DFT results

[optB88-vdW] marcasite-type ruthenium dinitride (remark: without LO-TO splitting): highest-frequency Γ mode without LO–TO splitting = 944 1/cm
[MACE-MPA-0 (machine-learned potential)] tetragonal SnZnNa2Te4 in No. 82: ΔH_f = -0.6 eV per atom
[SevenNet-l3i5 (machine-learned potential)] BaYLi2 in P4/mmm: highest Γ-point phonon frequency of the simulation cell = 253.5 1/cm
[evGW@r2SCAN] rhombohedral Sc4Ca3O9 in No. 148: calculated VBM–CBM gap = 6.5 eV
[hybrid DFT (HSE06)] tetragonal Si5GeSn4 in No. 119, P = 8 GPa: calculated VBM–CBM gap = 0.7 eV
[hybrid DFT (HSE06)] monoclinic AuSrBa in No. 10: cell volume per atom = 47 A^3/atom
[MS-B86bl] tetragonal Pd5MgTe in No. 123: calculated VBM–CBM gap = 0.0 eV
[DFT (r2SCAN)] monoclinic ZrAg2KCsS4 in No. 3: ΔH_f = -1.2 eV per atom
[WC] Au (gold), under uniaxial strain of +1.5% in the [111] direction: electronic density of states near the Fermi level (within about 0.2 eV) = 0.279 states/eV per atom, average v_F = 13.73 10⁵ m/s, directionally averaged bare plasma frequency = 9.001 eV, basal-plane Drude plasma energy ħω_p = 9.028 eV, ħω_p,c = 8.948 eV, direction-averaged ρλ = 8.481 10⁻¹⁶ Ω m²; vs experimental value: unstrained Au (Fm-3m): plasma energy = 8.83 eV (optical constants), plasma energy = 9.1 eV (Drude model parameter), plasma energy = 9 eV (Drude, interband term separate)
[DFT (PBEsol)] monoclinic V3WSi3Ge in No. 6: ρ_calc = 7.549 g/cm³, average nearest-neighbor distance = 2.508 Å, lattice parameter a = 4.715 Å, b-axis lattice constant = 2.996 Å, lattice constant c = 7.685 Å, interaxial angle β in the conventional cell = 90.10 degrees
[DFT (PBEsol)] Ga2B3As3Sb2 in Imm2, at 16 GPa: lattice parameter a = 3.392 Å, b-axis lattice constant = 3.605 Å, lattice constant c = 26.63 Å, ρ_calc = 6.529 g/cm³, average nearest-neighbor distance = 2.112 Å, ⟨d_NN⟩ (Ga site, 4-fold coordination) = 2.394 Å
[DFT (PBEsol)] CaYPt4Ga2 in P-6m2: cell volume per atom = 18 A^3/atom
[hybrid DFT (HSE06)] Zn5S3Te2 in C2, +3% uniaxial strain along [010] (remark: without LO-TO splitting): highest-frequency Γ mode without LO–TO splitting = 302 1/cm
[hybrid DFT (HSE06)] tetragonal BeNaP in No. 129 (remark: without LO-TO splitting): highest-frequency Γ mode without LO–TO splitting = 611 1/cm
[hybrid DFT (HSE06)] Ti2V2CN in Imm2: cell volume per atom = 12 A^3/atom
[DFT (PBEsol)] tetragonal SnRaNa2Se4 in No. 121: m_e* = 0.22 m₀
[DFT (r2SCAN)] trigonal Zn2Rh3Sb in No. 164, under uniaxial strain of +1% in the [11-20] direction: cell volume per atom = 15 A^3/atom
[DFT (r2SCAN)] orthorhombic Al5InP6 in No. 21: ρ_calc = 2.837 g/cm³, average nearest-neighbor distance = 2.384 Å, lattice parameter a = 5.541 Å, b-axis lattice constant = 16.61 Å, lattice constant c = 5.540 Å, ⟨d_NN⟩ (P site, 4-fold coordination) = 2.400 Å
[rVV10] rhombohedral HgSnSe2 in No. 160 (remark: doubtful): m_e* = 0.39 m₀
[MACE-MPA-0 (machine-learned potential)] alpha-tungsten trioxide in No. 130, (001) in-plane biaxial strain of -1%: cell volume per atom = 14 A^3/atom; vs experimental value: unstrained WO3 (P4/ncc): volume = 13.74 Å³/atom (diffraction)
[vdW-DF2] hexagonal SnCu in No. 191: cell volume per atom = 23 A^3/atom; vs experimental value: SnCu (P63/mmc): volume = 19.33 Å³/atom (diffraction)
[HSEsol] YHfNb2Ge2 in P4mm: calculated VBM–CBM gap = 0.0 eV
[r2SCAN-L] tetragonal Al4PAsSb2 in No. 115: calculated VBM–CBM gap = 0.9 eV
[HSE06+BSE] monoclinic Sr2GeO4 (strontium orthogermanate) in No. 11: refractive index at 589 nm including excitonic effects = 1.879
[PET-OMAD-S (machine-learned potential)] tetragonal GaInCuAuTe4 in No. 82 (remark: without LO-TO splitting): highest-frequency Γ mode without LO–TO splitting = 195 1/cm
[DFT (r2SCAN)] rhombohedral LiCNS in No. 160: static dielectric constant ε_0 = 4
[DFT (LDA)] rhombohedral Si2Al3 in No. 166: electronic density of states near the Fermi level (within about 0.2 eV) = 0.388 states/eV per atom
[hybrid DFT (HSE06)] orthorhombic AlSc2YN4 in No. 47: calculated VBM–CBM gap = 1.2 eV
[DFT (PBEsol)] WC-type molybdenum mononitride: Debye temperature derived from elastic moduli = 695.2 K
[TPSS] TaNb3Se2 in P4mm (remark: doubtful: it includes the strain energy of another functional's geometry): ΔH_f = -0.5 eV per atom
[r2SCANh] RbLuSe2 in R-3m, on the lattice of RbLaSe2: calculated minimum vertical band gap = 3.489 eV
[hybrid DFT (HSE06)] orthorhombic Al4AsBi3 in No. 25: m_e* = 0.04 m₀